How well do first-principles methods describe Li2CdP4O12 (Pnma)?

Volume. Calculations give 11.96 Å³/atom with r²SCAN. Experiment gives 11.89 Å³/atom (diffraction).